DFT results

Crystal; Symmetry; Case; experiment; Functional; Remark; Result
CuPt2; Pnma; -; -; r2SCAN; -; "calculated density 17.67 g/cm3; energy relative to the most stable decomposition products 27 meV/atom; cohesive energy E_c 5.21 eV per atom; DOS at the Fermi level 0.75 per eV per atom"
SrB2O4; Pbcn; -; volume = 12.26 Å³/atom (293 K, diffraction); r2SCAN; -; volume 12.3 A^3/atom
Ba5I4Tl (110); I4/m; -; -; r2SCAN; -; γ_surf 0.22 J m-2
CdLi2MgP2; P-4m2; -; -; r2SCAN; -; E_f -0.74 eV per atom
zinc-blende SZn; -; -; -; strained cells' stresses (r²SCAN+rVV10); -; AMSET input longitudinal modulus 129 GPa
Sn2Te5; R-3m; temperature: 300; -; Boltzmann equation in r²SCAN+rVV10; "without scattering by electrons; metallic, and in good metals electrons carry most of the heat; the lattice part leaves out scattering by electrons, so may be too high"; lattice thermal conductivity (κ_xx + κ_yy + κ_zz)/3 at 300 K in r2SCAN 0.70 W m-1 K-1
TbPO4; P21/c; (010) surface; -; r2SCAN; -; γ_surf 0.72 J m-2
La4Ga3Ge; Pmm2; -; -; r2SCAN; -; "RMS Fermi velocity v_F,rms 3.01 10⁵ m/s; ω_p,a 3.16 eV; Drude plasma frequency for E ∥ b 1.66 eV; c-axis plasma frequency 1.57 eV"
LiVP2O7; P21; -; -; r²SCAN+rVV10; -; "modulus of rigidity 50 GPa; modulus of elasticity 120 GPa"
BaO2Zn; P3121; -; -; r²SCAN+rVV10; without LO-TO splitting; highest Γ-point phonon frequency 639 1/cm
BaO6PbTe; P312; temperature: 300, grain: 20, mass of: Pb, mass: 72.6; -; Boltzmann equation in r²SCAN, with Pb's mass set to 72.6; -; "relative coherence contribution to the lattice thermal conductivity at 300 K (BTE, r2SCAN, one element's mass changed) 3.64 %; relative weight of four-phonon processes in the scattering of heat-conducting phonons at 300 K after changing the mass of one atomic species (r2SCAN Boltzmann transport) 7.4 %; phonon MFP at 50% κ_L accumulation at 300 K from the r2SCAN BTE with the atomic mass of one element modified 21.8 nm; BTE-calculated LTC along the a axis at 300 K using r2SCAN with one element assigned a different mass 4.67 W m-1 K-1; phonon thermal conductivity along the b axis at T = 300 K from r²SCAN Boltzmann transport calculations with the mass of one atomic species modified 4.67 W m-1 K-1; κ_ph ∥ c (300 K, phonon BTE, DFT-r2SCAN, modified mass for one element) 2.99 W m-1 K-1"
V2P; Pnma; -; -; r²SCAN, quasi-harmonic to first order; -; "α_V/3 at 300 K (r2SCAN) 8.3 10⁻⁶/K; r²SCAN mean coefficient of linear thermal expansion (CLTE) between 300 and 1000 K 9.4 10⁻⁶/K; thermodynamic Gruneisen parameter γ_th at T = 300 K from the r2SCAN meta-GGA 1.85; r2SCAN thermal pressure coefficient at 300 K 5.33 MPa/K"
Ra3Co(CN)3; P63/m; -; -; r2SCAN; -; volume 22.1 A^3/atom
AuBa8Bi5 (130); I-4; -; -; r²SCAN+rVV10; -; γ_surf 0.65 J m-2
Ag2CuGeO4; C2/m; temperature: 300; -; HSE06; -; "proportion of heat-carrying phonon scattering due to 4-phonon interactions at 300 K (Peierls-Boltzmann equation, HSE06 hybrid functional) 15.8 %; phonon mean free path at 50% cumulative lattice thermal conductivity at 300 K (BTE, HSE06) 31.2 nm"
BeCdS2; I-42d; temperature: 300; -; HSE06; -; c-axis lattice thermal conductivity at 300 K from the Boltzmann transport equation with HSE06 7.88 W m-1 K-1